First-principles data

DFT-r2SCAN run on Nb2Si2CN (P4mm, #99) finished: volume = 11.5 Å3/atom
DFT-PBEsol run on LiZnP (F-43m, #216), under uniaxial strain of -1.5% in the [111] direction finished: volume = 15.2 Å3/atom [lab value: unstrained LiZnP (F-43m): volume 16.08 Å³/atom (diffraction)]